formula	symmetry	system	theory	remark	result	experiment
(10-10) beta-tellurium(VI) oxide surface	-	7.2 Å thick	r2SCAN	-	surface energy γ 1.46 J/m2	-
triclinic Mn2CuAs2O8	P-1, triclinic	neutral oxygen monovacancy (site 4 of 4), 26 atoms per supercell	HSE06	-	calculated gap between the highest occupied and lowest unoccupied levels 2.468 eV; net spin magnetisation per cell 22 Bohr magnetons; highest spin moment of any atom 4.603 Bohr magnetons	-
triclinic Ga2Al9InP6Sb6	P1, triclinic	intermediate pair	r2SCAN	doubtful: the reference from which the result counts may be unsound	pair interaction energy (negative = attractive) 0.102 eV	-
chalcopyrite silver gallium disulfide	I-42d, tetragonal	copper-on-silver substitution, substitution level 1/8	r2SCAN	-	unit cell dimension a 5.684 Å; unit-cell edge length c 10.46 Å; average distance from the dopant site to its 4 nearest neighbors 2.369 Å; per-atom volume change ΔV/V0 -1.744 %	-
tetragonal germanium(IV) selenide	I-42d, tetragonal	chromium-on-germanium substitution, substitution level 1/10	PBEsol	-	calculated largest energy gap near the Fermi level 0.397 eV; calculated gap between the highest occupied and lowest unoccupied levels 0.397 eV	undoped GeSe2 (P21/c): band gap = 2.74 eV (at an unstated temperature)
monoclinic Co2TeO3Cl2	P2_1/m, monoclinic	nanosheet, 1 layer thick	rVV10	-	highest spin moment of any atom 2.459 Bohr magnetons	-
tetragonal ordered Sn0.3Ge0.7	I-4m2, tetragonal	neutral germanium monovacancy (site 4 of 4), 30 atoms per supercell	r2SCAN	-	mean radial displacement of the defect's first coordination shell (positive outward) -0.500 Å; largest displacement of a host atom 1.973 Å	-
CrAl	Imma	neutral Al-on-Cr antisite, 36-atom cell	PBEsol+DMFT	-	largest persistent d-electron local moment in the paramagnet 0.927 Bohr magnetons; maximum instantaneous local moment of a d shell 2.184 Bohr magnetons	-
hexagonal Ta2NbVN4	P-6m2, hexagonal	molybdenum-on-vanadium substitution, substitution level 1/4	HSE06	-	energy of substitution 1.61 eV	-
(11-20) hexagonal CaHgO2 surface	P6_3/mmc, hexagonal	8.9 Å thick	HSE06	-	calculated bandgap energy 3.70 eV	-
(110) chalcopyrite zinc tin nitride surface	I-42d, tetragonal	10.0 Å thick	HSE12	-	electron affinity χ 4.46 eV	-
Ru3Rh	Imm2	(100) surface, 4.0 Å film	r²SCAN+SOC	-	mean density of states in a window of roughly ±0.2 eV centred on EF 1.609 states/eV per atom	-
BeZn2Se2Te	P3m1	(11-20) surface, 4.0 Å film	PBEsol	-	VBM depth below vacuum 5.77 eV	-
monoclinic ordered Ta0.5Nb2.5Te4	Pm, monoclinic	-	OFR2	-	calculated bandgap energy 0.00 eV	-
orthorhombic TaWAs2	Amm2, orthorhombic	-	HSE06	-	calculated bandgap energy 0.00 eV	-
(100) monoclinic CoAuCu4Sn6 surface	C2/m, monoclinic	12.5 Å thick	PBEsol	-	surface energy γ 1.15 J/m2	-
orthorhombic MgLa2Co2	Immm, orthorhombic	-	r2SCAN	-	V/N 22.0 Å^3/atom	-
hexagonal SrPtGa	P-6m2, hexagonal	-	PBEsol	-	bulk modulus B0 68 GPa	-
monoclinic PtNiCu2Al6	Cm, monoclinic	iridium-on-platinum substitution, substitution level 1/4	PBEsol	-	energy of substitution 0.10 eV	-
FeRh2S4	I41/amd	-	PBEsol	-	mean density of states in a window of roughly ±0.4 eV centred on EF 0.563 states/eV per atom	-
(100) orthorhombic Ti5Si surface	Cmmm, orthorhombic	5.9 Å thick	HISS	-	work function 3.83 eV	-
cubic NbRh3	Pm-3m, cubic	silicon-on-rhodium substitution, doped with 8.33% silicon	vdW-DF-cx	-	mean density of states in a window of roughly ±0.4 eV centred on EF 0.473 states/eV per atom	-
Ti2InN	-	(11-20) surface slab, ~9 Å thick, indexed on the ordered crystal's axes, outermost In replaced by Tl	r2SCAN	-	mean density of states in a window of roughly ±0.2 eV centred on EF 0.536 states/eV per atom	-
MgYAuCu	F-43m	Ni substituting for Au, 1 in 8	r2SCAN	-	unit cell dimension a 6.740 Å; average distance from the dopant site to its 8 nearest neighbors 2.851 Å; per-atom volume change ΔV/V0 -1.252 %	-